When FeCo6Al5 (P4/mmm, No. 123) is calculated with DFT-r2SCAN, the atomic volume is 11.4 Å3/atom.

When ordered Ga0.25Al0.75N (Pm, No. 6) is calculated with DD-RSH-CAM with spin-orbit coupling, the computed band gap is 5.71 eV. In the lab, Ga0.25Al0.75N (alloy, P63mc) shows a band gap of 5.2 eV (film, doped, 295 K, photoluminescence).

We ran the study of a defect in HSE06 (with r2SCAN+rVV10's lattice and size correction) on a P atom occupying a S lattice site (PS) in calcium thiocyanate (C2/c, No. 15) and found that its HSE06 donor ionization energy is 3.32 eV, its HSE06 acceptor ionisation energy of the defect, measured from the top of the valence band is 2.25 eV and its deepest defect transition level measured from the nearer of the VBM and CBM (HSE06) is 2.25 eV.

When stannite-type silver zinc tin sulfide is calculated with r2SCAN+rVV10, the enthalpy of formation is -0.47 eV per atom.

When ScPtAl (Pnma) is calculated with DFT-r2SCAN, the ρ is 8.47 g/cm3, the decomposition energy ΔEd (compound minus competing phases) is -94 meV/atom, the atomization energy per atom is 5.67 eV per atom and the density of states at the Fermi level is 0.43 per eV per atom.

When ZrGeO4 (P-421m) is calculated with DFT-HSE06, the computed band gap is 4.31 eV.

When interstitial Be in Sc3IrO6 (R-3) is calculated with the study of a defect (r2SCAN, against HSE06's band edges), the defect formation energy (DFE) with EF at the center of the band gap, under defect-favoring growth conditions is 4.21 eV and the interstitial formation energy at mid-gap (elemental reference) is -0.32 eV.

We ran r2SCAN+rVV10 on LiSc3Pt4 (Im-3m) and found that its ρ is 11.59 g/cm3, its decomposition energy ΔEd (compound minus competing phases) is 59 meV/atom, its atomization energy per atom is 5.96 eV per atom and its density of states at the Fermi level is 0.44 per eV per atom.

We ran r2SCAN+U on Sr3MgV12O32 (C2/m) and found that its atomic volume is 13.5 Å3/atom.

We ran a hybrid's calculation of manganese's light (HSE06 ΔSCF on r2SCAN+U's structure, scaled to measurement) on CaIrO3-type magnesium metagermanate and found that its Mn²⁺ emission energy is 1.873 eV.

When Li5NbO5 (C2/m) is calculated with DFT-HSE06, the computed band gap is 4.63 eV.

When Sc3MoN4 (I-43m, No. 217) is calculated with DFT-r2SCAN, the e33,max is 0.00 C/m2, the highest longitudinal piezoelectric charge constant is 0.0 pC/N, the largest g33 over all crystal orientations is 0.0 mV m/N, the maximum shear piezoelectric coefficient is 0.0 pC/N, the piezoelectric d coefficient for hydrostatic loading is 0.0 pC/N and the max. k_t² is 0.0 %.

We ran DFT-HSE06 on Lu(SeO3)F (P2_1/m, No. 11) and found that its computed band gap is 5.54 eV.

When PbSnTe2 (R-3m, No. 166) is calculated with DFT-HSE06, the computed minimum direct band gap is 0.72 eV and the computed Eg (with SOC) is 0.14 eV.

When RbLiSe (P4/nmm) is calculated with r2SCAN+rVV10, the enthalpy of formation is -1.39 eV per atom.

When Sc6WO12 (R-3, No. 148) is calculated with DFT-r2SCAN, the ρ is 4.98 g/cm3, the decomposition energy ΔEd (compound minus competing phases) is -10 meV/atom and the atomization energy per atom is 7.05 eV per atom.